Computed values

r2SCAN gives VCu$_{3}$ intermetallic (Fm$\bar{3}$m) a mean atomic volume of 12 Å3/atom.
r2SCAN gives TiAl (Pnma) (remark: without LO-TO splitting) a highest Γ-point phonon frequency of 368 1/cm.
BEEF-vdW gives Al$_{2}$ZnGeN$_{4}$ (I$\bar{4}$2m) a mean atomic volume of 11 Å3/atom.
In the lab, Au (Fm-3m) shows a shear modulus of 28 GPa (fcc, 293 K), a Young's modulus of 79 GPa (fcc), a C11 of 186 GPa (fcc) and a C12 of 163.1 GPa (single crystal, 300 K, adiabatic). PBEsol gives fcc Au a density of states within about 0.2 eV of the Fermi energy of 0.284 states/eV per atom, a Fermi-surface average of v$_{F}$ of 13.37 10⁵ m/s, a G$_{H}$ of 23.71 GPa, an isotropic Young's modulus in the Voigt–Reuss–Hill (VRH) scheme of 68.05 GPa, an elastic stiffness constant C$_{11}$ of 192.8 GPa and an elastic stiffness constant C$_{12}$ of 166.4 GPa.
Stillinger-Weber (force field) gives HgZn$_{3}$S$_{3}$Se (Amm2) a Debye temperature Θ$_{D}$ from the average sound velocity of 287.2 K.
As measured, MgCaAsO4F (C2/c) has a = 6.691, b = 8.958, c = 7.577 Å (powder X-ray diffraction, on the paper's own axes). As measured, MgCaAsO4F (tilasite, C2/c) at ambient pressure has a density of 3.7 g/cm³. r2SCAN predicts that MgCaAsO$_{4}$F (C2/c) (under 4 GPa pressure) has a lattice constant a of 6.602 angstrom, a lattice parameter b of 8.871 angstrom, a c of 6.938 angstrom, a theoretical density of 3.956 g/cc, an average nearest-neighbor distance of 1.803 angstrom and a min. Ca–1NN distance of 2.226 angstrom.
WC gives Pb$_{2}$AlNbO$_{6}$ (lead aluminum niobium oxide) (Fm$\bar{3}$m) a mean atomic volume of 12 Å3/atom.
PBEsol predicts that ZnSr$_{2}$O$_{2}$Br$_{2}$ (C2/m) (biaxial ε$_{∥}$ = +0.5%, (100) plane) has a frequency of the lowest Γ-point optical mode (negative values denote imaginary frequencies) of 59.34 1/cm, a relative permittivity ε$_{r}$ (electronic contribution, averaged over directions) of 3.871 and a long-wavelength index of refraction (isotropic average) of 1.968.